First-principles data

Measurements on Ga2Na2GeS6 (Fdd2) find a band gap of 3.1 eV. When Ga₂Na₂GeS₆ in Fdd2 (on the r2SCAN structure) is calculated with G0W0 from HSE06, the calculated energy gap is 4.73 eV.

We ran r2SCANh on CeS in Fm-3m (remark: in its own antiferromagnetic order) and found that its net magnetization is 0.00 μB per atom.

In the lab, Al3Na5F14 (P4/mnc) shows a = 7, c = 10.39 Å (chiolite, powder, 298 K, X-ray diffraction). When chiolite Al₃Na₅F₁₄ is calculated with DFT-PBE, the cell parameter a is 7.136 Å and the unit cell dimension c is 10.571 Å.

We ran HSE06+D3 on pyrite FeS2 in Pa-3 and found that its calculated energy gap is 2.56 eV.

When ureyite (CrNaSi₂O₆) is calculated with RPBE, the calculated smallest direct gap is 1.78 eV.

We ran SCAN on A15 AuTi₃ and found that its formation energy is -0.56 eV/atom.

When InNaSe₂ in R3̄m is calculated with vdW-DF-cx, the formation energy is -0.82 eV/atom.

Measurements on SbI3 (R-3) find a = 7.48 Å (BiI3 type). When rhombohedral SbI3 in R-3 is calculated with DFT-PBE, the cell parameter a is 7.675 Å and the unit cell dimension c is 23.178 Å.